DFT results

| Crystal | Symmetry | Case | Theory | Volume [Å³/atom] | experiment |
|---|---|---|---|---|---|
| zinc-blende CdTe | F4̄3m | - | MS2 | 34.2 | volume = 34.01 Å³/atom (diffraction) |
| TaRuSi | Ima2 | biaxial ε_∥ = -1%, (001) plane | PBEsol | 14.3 | - |
| SnGe | R-3m | +1% biaxial strain in the (0001) plane | r²SCAN | 29.6 | - |
| delta-MoN | P63mc | +1.2% uniaxial strain along [0001] | PET-OMAD-S (machine-learned potential) | 9.9 | unstrained MoN (P63mc): volume = 10.01 Å³/atom (diffraction) |
| In2NAs | Pmm2 | - | PBE | 22.0 | - |
| ordered Hg₀.₅Zn₀.₅Se | P3m1 | - | MACE-MPA-0+D3(BJ) (machine-learned potential) | 26.0 | - |
| WReO₆ | Pmma | uniaxial [100] strain of +3% | PET-OMAD-S (machine-learned potential) | 13.6 | - |
| Sn₃Si₃C₄Ge₂ | P3m1 | at a pressure of 5 GPa | PET-MAD-S 1.6 (machine-learned potential) | 15.6 | - |
| AlB3N2P2 | P3m1 | at 0.5 GPa | GFN1-xTB (tight binding) | 10.1 | - |
| Ti₄NbN₅ | R3̄m | uniaxial [0001] strain of +3% | LDA | 9.5 | - |
| Hf₂MoNbO₈ | Amm2 | - | PET-OMat-S (machine-learned potential) | 10.9 | - |
| BaNi₂As₂ | C2/m | biaxial ε_∥ = -0.8%, (001) plane | PET-OMat-S (machine-learned potential) | 20.2 | - |